When PtIn₂ (Fm3̄m) is calculated with SCAN, the density of states within about 0.2 eV of the Fermi energy is 0.359 states/eV per atom and the mean carrier speed at the Fermi energy is 11.79 10⁵ m/s.
We ran PBE+rVV10L on AlVS₄ (Cmmm) (remark: doubtful) and found that its density of states within about 0.2 eV of the Fermi energy is 0.363 states/eV per atom.
We ran SCAN on BiPd (Pm3̄m) and found that its density of states within about 0.2 eV of the Fermi energy is 0.391 states/eV per atom and its mean carrier speed at the Fermi energy is 10.51 10⁵ m/s.
When ZrSi₂ (Cmcm) is calculated with DFT-r2SCAN, the density of states within about 0.2 eV of the Fermi energy is 0.221 states/eV per atom.
When NiSi₂ (Fm3̄m) is calculated with DFT-PBE, the density of states within about 0.2 eV of the Fermi energy is 0.304 states/eV per atom and the mean carrier speed at the Fermi energy is 6.914 10⁵ m/s.
When SrFe₂ZrO₆ (R32) is calculated with DFT-PBEsol, the density of states within about 0.2 eV of the Fermi energy is 0.415 states/eV per atom, the near-EF spin polarization is -78.21 % and the maximum atom-resolved spin moment is 2.426 μ_B.
We ran optB86b-vdW on WOS (Cmmm) (+2% axial strain in the [100] direction) and found that its density of states within about 0.2 eV of the Fermi energy is 0.340 states/eV per atom, its E(ε) − E(0) is 6.810 meV atom⁻¹ and its σ_uniaxial (tensile > 0) is 7.924 GPa.
We ran PBE+D3(BJ) on TaWS₄ (P6̄m2) (biaxial ε∥ = +1%, (0001) plane) and found that its density of states within about 0.2 eV of the Fermi energy is 0.390 states/eV per atom.
When Ta2VMn (P2/m) (+1% biaxial strain in the (001) plane) is calculated with revPBE, the density of states within about 0.2 eV of the Fermi energy is 0.994 states/eV per atom and the mean carrier speed at the Fermi energy is 3.698 10⁵ m/s.
We ran DFT-PBE on TiNbRu₄Al₂ (R3̄m) and found that its density of states within about 0.2 eV of the Fermi energy is 0.563 states/eV per atom, its VRH shear modulus G is 101.8 GPa, its isotropic Young's modulus in the Voigt–Reuss–Hill (VRH) scheme is 264.6 GPa, its elastic constant C11 is 355.1 GPa, its elastic constant C12 is 152.0 GPa and its elastic constant C13 is 151.3 GPa.
When WNiCuAl (P4mm) is calculated with LAK, the density of states within about 0.2 eV of the Fermi energy is 0.529 states/eV per atom and the mean carrier speed at the Fermi energy is 4.358 10⁵ m/s.
When HfSi3C2Ge2 (Pm) is calculated with GFN1-xTB (tight binding), the density of states within about 0.2 eV of the Fermi energy is 0.294 states/eV per atom.
When Rb (Im-3m) is calculated with DFT-PBE, the density of states within about 0.2 eV of the Fermi energy is 0.903 states/eV per atom, the mean carrier speed at the Fermi energy is 7.339 10⁵ m/s, the Drude plasma energy ħω_p averaged over directions is 3.739 eV and the ρ × λ (directional average) is 25.67 10⁻¹⁶ Ω m². As measured, it has a plasma energy of 3.65 eV (from optical plasma edge, core polarisation neglected).
When Ag₂PdSn (Pm) (biaxial ε∥ = -1%, (001) plane) is calculated with DFT-PBEsol, the density of states within about 0.2 eV of the Fermi energy is 0.389 states/eV per atom.
We ran rev-vdW-DF2 on CuCl₂ (Pnnm) (biaxial ε∥ = -1%, (010) plane) and found that its density of states within about 0.2 eV of the Fermi energy is 0.423 states/eV per atom, its near-EF spin polarization is -8.10 %, its maximum atom-resolved spin moment is 0.426 μ_B, its E(ε) − E(0) is 1.151 meV atom⁻¹ and its mean in-plane stress σ∥ (positive = tensile) is -0.597 GPa. In experiments on CuCl2 (C2/m), the ordered moment is 0.5 μB (for Cu, at 2 K, by neutron diffraction, on a powder).
When PtOTe (P3m1) is calculated with DFT-PBE (remark: doubtful), the density of states within about 0.2 eV of the Fermi energy is 0.094 states/eV per atom.
We ran DFT-r2SCAN on NiCuAl (P3m1) and found that its density of states within about 0.2 eV of the Fermi energy is 0.506 states/eV per atom and its mean carrier speed at the Fermi energy is 5.170 10⁵ m/s.
We ran DFT-PBEsol on V₄C₃N (Pm3̄m) and found that its density of states within about 0.2 eV of the Fermi energy is 0.588 states/eV per atom.
When ordered Ta₀.₅Nb₀.₅C (R3̄m) is calculated with DFT-r2SCAN, the density of states within about 0.2 eV of the Fermi energy is 0.321 states/eV per atom and the mean carrier speed at the Fermi energy is 8.018 10⁵ m/s.
We ran DFT-PBE on antifluorite Mg2Sn (Fm-3m) (at 0.5 GPa) and found that its density of states within about 0.2 eV of the Fermi energy is 0.077 states/eV per atom.
We ran DFT-PBEsol on TaCrH (Amm2) and found that its density of states within about 0.2 eV of the Fermi energy is 0.606 states/eV per atom and its mean carrier speed at the Fermi energy is 3.800 10⁵ m/s.
When LiRu₂CuO₆ (R32) is calculated with DFT-PBE, the density of states within about 0.2 eV of the Fermi energy is 0.729 states/eV per atom.
When BaFe2PbO6 (P4/mmm) is calculated with revPBE, the density of states within about 0.2 eV of the Fermi energy is 0.228 states/eV per atom, the near-EF spin polarization is -16.63 % and the maximum atom-resolved spin moment is 2.896 μ_B.
We ran PBE+D3(BJ) on TiZrSe₂Te₂ (Pm) (remark: doubtful) and found that its density of states within about 0.2 eV of the Fermi energy is 0.316 states/eV per atom.
We ran vdW-DF-C09 on Ge₂Pb₃C₃Sn₂ (P3m1) and found that its density of states within about 0.2 eV of the Fermi energy is 0.239 states/eV per atom.
We ran DFT-r2SCAN on Fe3Sb (Pm-3m) and found that its density of states within about 0.2 eV of the Fermi energy is 0.494 states/eV per atom, its mean carrier speed at the Fermi energy is 4.922 10⁵ m/s, its near-EF spin polarization is -33.84 % and its maximum atom-resolved spin moment is 2.731 μ_B.
We ran PW91 on FeMnPdNi (Pmmm) (on the lattice of FePtPdNi) and found that its density of states within about 0.2 eV of the Fermi energy is 0.978 states/eV per atom, its mean carrier speed at the Fermi energy is 3.303 10⁵ m/s, its near-EF spin polarization is -63.89 % and its maximum atom-resolved spin moment is 3.575 μ_B.
We ran DFT-PBE on NaCl-type CeO (remark: doubtful) and found that its density of states within about 0.2 eV of the Fermi energy is 1.256 states/eV per atom.
We ran r2SCAN+SOC on ThCr2Si2-type BaFe₂As₂ (+0.8% axial strain in the [001] direction) and found that its density of states within about 0.2 eV of the Fermi energy is 0.601 states/eV per atom.
We ran DFT-PBEsol on RhPd (R3̄m) (biaxial ε∥ = +1.5%, (0001) plane) and found that its density of states within about 0.2 eV of the Fermi energy is 1.696 states/eV per atom, its mean carrier speed at the Fermi energy is 3.295 10⁵ m/s, its E(ε) − E(0) is 8.328 meV atom⁻¹ and its mean in-plane stress σ∥ (positive = tensile) is 6.449 GPa.
When Ni₂HgSi (P4/mmm) (P = 12 GPa) is calculated with DFT (LDA), the density of states within about 0.2 eV of the Fermi energy is 0.334 states/eV per atom and the mean carrier speed at the Fermi energy is 6.451 10⁵ m/s.
We ran vdW-DF-cx on CoNi₃ (Cmmm) (biaxial ε∥ = +1%, (001) plane) and found that its density of states within about 0.2 eV of the Fermi energy is 1.394 states/eV per atom, its mean carrier speed at the Fermi energy is 2.420 10⁵ m/s, its near-EF spin polarization is -77.45 % and its maximum atom-resolved spin moment is 1.659 μ_B. When unstrained CoNi3 (Fm-3m) is measured, the ordered moment is 1.9 μB (for Co, neutron diffraction).